{"compound": "Gd3Te2F4", "space_group": "I4/mmm", "method": "hybrid DFT (HSE06)", "magnetic moment [Bohr magnetons per atom]": 2.41}
{"compound": "Ti2PtAl3", "space_group": "P63/mmc", "system": "+1% biaxial strain in the (0001) plane", "method": "DFT (r2SCAN)", "remark": "doubtful", "magnetic moment [Bohr magnetons per atom]": 0.46}
{"compound": "CdMnSe2", "space_group": "R3m", "method": "DFT (LDA)", "remark": "not the ground state", "magnetic moment [Bohr magnetons per atom]": 1.25}
{"compound": "LaNi7O12", "space_group": "Im-3", "method": "DFT (PBEsol)", "magnetic moment [Bohr magnetons per atom]": 0.19}
{"compound": "Ni3In", "space_group": "P6_3/mmc", "system": "at 8 gigapascals", "method": "hybrid DFT (HSE06)", "magnetic moment [Bohr magnetons per atom]": 0.41}
{"compound": "MgTaCo6", "space_group": "P4/mmm", "method": "PBEsol+SOC", "magnetic moment [Bohr magnetons per atom]": 0.80}
{"compound": "Fe3Co3Pd2", "space_group": "Fmmm", "method": "hybrid DFT (HSE06)", "magnetic moment [Bohr magnetons per atom]": 1.93}
{"compound": "KRuBi2O6", "space_group": "R3", "system": "-1.2% biaxial strain in the (0001) plane", "method": "DFT (PBEsol)", "magnetic moment [Bohr magnetons per atom]": 0.11}
{"compound": "VMnFeGa", "space_group": "F-43m", "system": "+3.6% uniaxial strain along [111]", "experimental value": "unstrained VMnFeGa (alloy, disordered L2_1-type Heusler, Fe/Mn mixed 50:50, Fm-3m): saturation moment per atom = 0.23 μB (5 K, isothermal magnetization)", "method": "WC", "magnetic moment [Bohr magnetons per atom]": 0.24}
{"compound": "BaMn2PSb", "space_group": "I4mm", "system": "ferromagnetic", "method": "PBEsol+SOC", "magnetic moment [Bohr magnetons per atom]": 0.68}
{"compound": "Mo3CrN4", "space_group": "R-3m", "method": "DFT (r2SCAN)", "remark": "doubtful", "magnetic moment [Bohr magnetons per atom]": 0.38}
{"compound": "SrNiSb2O6", "space_group": "R3", "method": "hybrid DFT (HSE06)", "magnetic moment [Bohr magnetons per atom]": 0.20}
{"compound": "CoPd", "space_group": "Pmma", "system": "-1.5% biaxial strain in the (001) plane", "experimental value": "unstrained CoPd (alloy, Fm-3m): saturation moment per atom = 1.165 μB (magnetic induction)", "method": "rMS-RPBEl", "magnetic moment [Bohr magnetons per atom]": 1.16}
{"compound": "B2 CoFe", "system": "uniaxial [001] strain of +1.6%, laterally clamped", "experimental value": "unstrained CoFe (ordered CsCl type, Pm-3m): saturation moment per atom = 2.5 μB (298 K, atomically ordered, approximate value)", "method": "hybrid DFT (HSE06)", "magnetic moment [Bohr magnetons per atom]": 2.48}
{"compound": "Rh4Co5Ni", "space_group": "P-6m2", "method": "DFT (PBEsol)", "magnetic moment [Bohr magnetons per atom]": 1.00}
{"compound": "TaCrSi3C5", "space_group": "P3m1", "method": "DFT (r2SCAN)", "magnetic moment [Bohr magnetons per atom]": 0.24}
{"compound": "CuFeBr2I2", "space_group": "P1", "system": "(001) biaxial strain, ε = +2%", "method": "DFT (r2SCAN)", "magnetic moment [Bohr magnetons per atom]": 0.00}
{"compound": "trimanganese silicide", "space_group": "Pm-3n", "system": "at 2 gigapascals", "method": "DFT (PBEsol)", "magnetic moment [Bohr magnetons per atom]": 0.39}
{"compound": "VFe2C", "space_group": "Pna2_1", "system": "uniaxial strain ε = -1.5% along [100]", "method": "DFT (r2SCAN)", "remark": "doubtful", "magnetic moment [Bohr magnetons per atom]": 0.84}
{"compound": "C14H24N2NiO15P4", "space_group": "C2/c", "system": "(001) biaxial strain, ε = +2%", "method": "r²SCAN+rVV10", "magnetic moment [Bohr magnetons per atom]": 0.03}
{"compound": "wurtzite manganese sulfide", "system": "at 2 gigapascals", "method": "PBEsol+SOC", "remark": "not the ground state", "magnetic moment [Bohr magnetons per atom]": 2.39}
{"compound": "MnBAsO", "space_group": "Pmc2_1", "system": "at 3 gigapascals", "method": "HSE12", "magnetic moment [Bohr magnetons per atom]": 0.06}
{"compound": "TiAg8", "space_group": "I4/mmm", "method": "vdW-DF-cx", "magnetic moment [Bohr magnetons per atom]": 0.15}
{"compound": "RuCoAl2", "space_group": "P4/mmm", "system": "fixed FeCoAl2 cell", "method": "HLE17", "magnetic moment [Bohr magnetons per atom]": 0.00}